Q: What does SCAN give for AlSiSb (No. 156) (-1.5% equibiaxial strain in (11-20))?
A: The computed VBM–CBM gap is 0.23 eV.

Task: estimate the GGA-PBEsol result for CeFe2In3 (No. 191) (remark: doubtful).
Answer: net magnetization 0.00 μB per atom

Q: What does GGA-PBEsol give for Pt5AuP (No. 123)?
A: The computed VBM–CBM gap is 0.00 eV.

Task: estimate the GGA-PBEsol result for brookite titanium(IV) oxide (No. 61) (-0.75% equibiaxial strain in (001)).
Answer: average volume per atom 10.6 Å³ per atom
As measured, unstrained TiO2 (Pbca) has a volume of 10.72 Å³/atom (diffraction).

Task: estimate the SevenNet-l3i5 (machine-learned potential) result for BaMn2Ge2 (No. 139) (-1% equibiaxial strain in (001)).
Answer: average volume per atom 20.9 Å³ per atom

Task: estimate the rVV10 result for CAuClSe (Cmcm) (-1.5% biaxial strain in the (010) plane, other dimensions held) (remark: doubtful).
Answer: electron effective mass 0.98 m0

Task: estimate the LDA result for CsHgN3O6 (No. 146).
Answer: electron effective mass 0.42 m0

Q: What does r²SCAN give for YSn3 (No. 139)?
A: The average volume per atom is 26.6 Å³ per atom.

Task: estimate the PET-OMat-S (machine-learned potential) result for Ba2VO4 (No. 139).
Answer: average volume per atom 15.8 Å³ per atom

Q: What does GGA-PBEsol give for Ti3Pd3Ge2Si (No. 44) (remark: doubtful)?
A: The electron effective mass is 1.11 m0.

Q: What does HSE06+D3 give for CS14 (No. 166) (under an applied pressure of 1 GPa)?
A: The computed smallest valence-to-conduction band gap at the same k-point is 3.604 eV and the directionally averaged hole effective mass (harmonic mean) is 2.357 m0.

Q: What does r²SCAN give for orthorhombic magnesium silicon nitride (under an applied pressure of 6 GPa)?
A: The directionally averaged hole effective mass (harmonic mean) is 1.403 m0 and the median of the optical transition energies is 10.12 eV.

Q: What does r²SCAN give for Rh2Cu3Pt3 (No. 21)?
A: The ρ_calc is 14.95 g/cc, the mean nearest-neighbor separation is 2.653 Å, the cell parameter a is 5.372 Å, the length of lattice vector b is 7.554 Å, the lattice parameter c is 5.375 Å and the Cu-site bond length averaged over the 12 nearest neighbours is 2.679 Å.

Q: What does r²SCAN give for In2Al2SbAs3 (Cmmm)?
A: The ρ_calc is 5.932 g/cc, the mean nearest-neighbor separation is 2.758 Å, the cell parameter a is 7.994 Å, the length of lattice vector b is 11.27 Å, the lattice parameter c is 3.914 Å and the Sb-site bond length averaged over the 6 nearest neighbours is 2.900 Å.

Q: What does HISS give for UAu4Al (No. 216)?
A: The density of electronic states g(E) within roughly 0.2 eV on either side of the Fermi level is 0.975 states/eV per atom, the degree of spin polarisation around EF is 85.08 % and the largest single-site spin moment (m_max) is 2.767 μB.

Q: What does rev-vdW-DF2 give for LiSbO2 (No. 11)?
A: The wavenumber of the lowest-lying optical phonon at the Brillouin zone centre (negative if imaginary) is 108.1 cm-1.

Task: estimate the HSE result for Pt10InPb (No. 47).
Answer: heat of formation -0.24 eV/atom

Q: What does GGA-PBEsol give for Mg4Pt3Zn (No. 123)?
A: The heat of formation is -0.65 eV/atom.

Task: estimate the MVS result for Sc4TiSe3 (No. 65) (remark: not the ground state).
Answer: net magnetization 0.54 μB per atom

Task: estimate the MACE-MPA-0 (machine-learned potential) result for Ba3RuO5 (No. 71).
Answer: wavenumber of the lowest-lying optical phonon at the Brillouin zone centre (negative if imaginary) 24.15 cm-1

Q: What does r²SCAN give for CsRbNaYCl6 (F-43m) (-2.4% biaxial strain in the (001) plane)?
A: The average volume per atom is 29.3 Å³ per atom.

Task: estimate the B3PW91 result for Pb2Mg4SSe5 (No. 156).
Answer: computed smallest valence-to-conduction band gap at the same k-point 2.420 eV

Q: What does optB86b-vdW give for ZrNiSi3 (No. 65) (under an applied pressure of 3 GPa)?
A: The density of electronic states g(E) within roughly 0.2 eV on either side of the Fermi level is 0.209 states/eV per atom.

Task: estimate the PBEsol+DMFT result for TaTiMoPd (No. 99) (+3% shear, axes [100] and [001]).
Answer: largest long-lived d-shell local moment in the paramagnetic state 0.108 μB, max. d-shell μ_inst 1.699 μB and quasiparticle mass renormalisation 1.083

Q: What does rMS-RPBEl give for Ni4Pt4Cu (I4/mmm) (+3% biaxial strain in the (110) plane)?
A: The computed VBM–CBM gap is 0.00 eV.

Task: estimate the SevenNet-0 (machine-learned potential) result for Ca2ScNbO6 (Fm-3m).
Answer: wavenumber of the lowest-lying optical phonon at the Brillouin zone centre (negative if imaginary) -234.4 cm-1

Q: What does r²SCAN+D3(BJ) give for Cu2Te (Cmcm) (-1% biaxial strain in the (010) plane)?
A: The cell parameter a is 4.032 Å, the length of lattice vector b is 14.34 Å, the lattice parameter c is 3.922 Å, the ρ_calc is 7.461 g/cc, the mean nearest-neighbor separation is 2.500 Å and the d_min(Te–first shell) is 2.540 Å.
Experiment gives unstrained Cu2Te (hexagonal, P6/mmm) a density of 7.27 g/cm³.

Task: estimate the LDA result for Sn2GeTeSe3 (P1) (P1 order with 42% unlike pairs).
Answer: density of electronic states g(E) within roughly 0.4 eV on either side of the Fermi level 0.360 states/eV per atom

Task: estimate the r²SCAN result for YV2Ru3 (No. 123) (under an applied pressure of 6 GPa) (remark: doubtful: the average over energy may be far from the value at the Fermi level itself, and can even change the other way).
Answer: density of electronic states g(E) within roughly 0.2 eV on either side of the Fermi level 0.779 states/eV per atom

Task: estimate the rev-vdW-DF2 result for NbSnS2Se2 (No. 164) (+1% (0001) biaxial strain, out-of-plane dimension fixed).
Answer: computed VBM–CBM gap 0.00 eV

Q: What does GGA-PBEsol give for Hf3Te2Se (R32)?
A: The K0 is 120 GPa.

Task: estimate the HSE result for Mn4FeRu3Ni4Al4 (No. 215).
Answer: density of electronic states g(E) within roughly 0.4 eV on either side of the Fermi level 0.190 states/eV per atom, degree of spin polarisation around EF 44.35 % and largest single-site spin moment (m_max) 4.056 μB